Task: estimate the GGA-PBEsol result for Be4KLi2NaPSb3 (No. 8).
Answer: bulk modulus K 36 GPa

Task: estimate the GGA-PBEsol result for Al4Cu3Rh (No. 229).
Answer: V/N 12.9 Å3/atom

Q: What does HSE give for As2BaO11Ta2 (No. 166)?
A: The V/N is 15.6 Å3/atom.

Q: What does r²SCAN give for CsHgLiTe2 (No. 119)?
A: The electron effective mass m* is 0.16 m_e.

Task: estimate the vdW-DF-cx result for HfSe8Sn2Zr (No. 2) (remark: doubtful: it includes the strain energy of another functional's geometry).
Answer: enthalpy of formation -0.80 eV atom⁻¹

Q: What does r²SCAN give for Cl6GeNa2Sn (No. 146) (-1.5% uniaxial strain parallel to [1-100]) (remark: doubtful: two programs disagree under PBEsol)?
A: The cell length c is 19.74 angstrom and the d_max from Sn to its first coordination shell is 2.571 angstrom.

Q: What does r²SCAN give for Cd3ZnSe4 (R3m) (at 2 GPa) (remark: without LO-TO splitting)?
A: The highest-frequency Γ mode without LO–TO splitting is 232 cm^-1.

Q: What does HISS give for Te2TlY (No. 166)?
A: The calculated minimum direct band gap is 2.277 eV.

Task: estimate the GGA-PBEsol result for GaIn3P3Sb (No. 160) (+3% uniaxial strain parallel to [1-100]).
Answer: E_strained − E_unstrained 6.191 meV per atom and uniaxial stress σ (positive in tension) 2.572 GPa

Task: estimate the GGA-PBEsol result for NiO4S2Ta2 (No. 8).
Answer: DOS within ~0.4 eV of E_F 0.338 states/eV per atom and maximum spin magnetic moment on a single atom 1.402 μ_B

Q: What does HSE give for Ag2CO3 (No. 11) ((010) plane strained biaxially by +0.75%)?
A: The calculated E_g is 2.09 eV.
Experiment gives unstrained Ag2CO3 (monoclinic, P21/m) a band gap of 2.36 eV (powder, UV-vis diffuse reflectance).

Q: What does r²SCAN give for CsAuF6 (R-3)?
A: The enthalpy of formation is -1.72 eV atom⁻¹.

Q: What does r2SCAN+D3(BJ) give for MgSnP2O8 (C2/m) (-1.5% biaxial strain in the (100) plane)?
A: The calculated minimum direct band gap is 3.881 eV.

Task: estimate the SG4 result for RbLi2ScAs2 (P-3m1).
Answer: Debye characteristic temperature from elastic data 300.5 K

Task: estimate the PET-OMat-S (machine-learned potential) result for HfRuZr (No. 107).
Answer: bulk modulus K 142 GPa

Q: What does r2SCAN+D3(BJ) give for CsKAg2Te2 (P-3m1)?
A: The enthalpy of formation is -0.76 eV atom⁻¹.

Q: What does r2SCAN+rVV10+SOC give for CuNbO3 (No. 12) ((001) plane strained biaxially by +1%)?
A: The V/N is 13.5 Å3/atom.
In experiments on unstrained CuNbO3 (C2/m), the volume is 13.54 Å³/atom (diffraction).

Q: What does HSE give for MnCuZn6 (P4/mmm) (+1% biaxial strain in the (001) plane)?
A: The DOS within ~0.2 eV of E_F is 0.223 states/eV per atom, the spin polarization near the Fermi level is -12.41 %, the maximum spin magnetic moment on a single atom is 4.203 μ_B and the average in-plane stress (tensile positive) is 0.610 GPa.

Task: estimate the PET-OMat-S (machine-learned potential) result for Be3HgS2Se2 (No. 25) (remark: without LO-TO splitting).
Answer: highest-frequency Γ mode without LO–TO splitting 587 cm^-1

Task: estimate the HSE result for wolframite-type MoNiO4 (remark: not the ground state).
Answer: V/N 10.6 Å3/atom

Task: estimate the vdW-DF result for Cs2Na2SeTe (P4mm).
Answer: V/N 38.8 Å3/atom

Q: What does r²SCAN give for Al3CuLiNiY3 (No. 174)?
A: The ab-plane electron-phonon resistivity at 300 K is 52.88 μΩ·cm, the c-axis electron-phonon resistivity at 300 K is 41.27 μΩ·cm, the electron-phonon interaction constant lambda is 0.440 and the mean free path of electrons at 300 K is 3.673 nm.

Task: estimate the GGA-PBEsol result for CdKLiSe2 (No. 119).
Answer: bulk modulus K 25 GPa

Task: estimate the HISS result for B2 RuSi (+1.12% shear deformation between [110] and [001]).
Answer: calculated E_g 0.00 eV
Experiment gives unstrained RuSi (P213) a band gap of 0.31 eV (activated resistivity).

Q: What does PET-MAD-S 1.6 (machine-learned potential) give for CsF3Li2 (No. 71)?
A: The enthalpy of formation is -3.04 eV atom⁻¹.

Task: estimate the r2SCAN+D3(BJ) result for Pd3S5Se (No. 146).
Answer: wavenumber of the lowest-lying optical phonon at the Brillouin zone centre (negative if imaginary) 134.5 cm^-1

Task: estimate the SevenNet-l3i5 (machine-learned potential) result for CSY2 (No. 166).
Answer: V/N 18.9 Å3/atom

Q: What does GGA-PBEsol give for Bi2OTe2 (C2/m) (remark: doubtful: it includes the strain energy of another functional's geometry)?
A: The enthalpy of formation is -0.51 eV atom⁻¹.

Q: What does r2SCAN+D3(BJ)-ATM give for InNbO4 (Pnc2)?
A: The calculated E_g is 3.84 eV.

Task: estimate the rVV10 result for O (P42/mnm) (at 3 GPa) (remark: doubtful: two programs disagree under rVV10).
Answer: wavenumber of the lowest-lying optical phonon at the Brillouin zone centre (negative if imaginary) 58.60 cm^-1

Task: estimate the WC result for CdHgSe2Te4Zn4 (No. 3) (remark: doubtful: it includes the strain energy of another functional's geometry).
Answer: enthalpy of formation -0.30 eV atom⁻¹

Q: What does PET-OMAD-S (machine-learned potential) give for Mg2AuAlTe4 (I-42m)?
A: The enthalpy of formation is -0.51 eV atom⁻¹.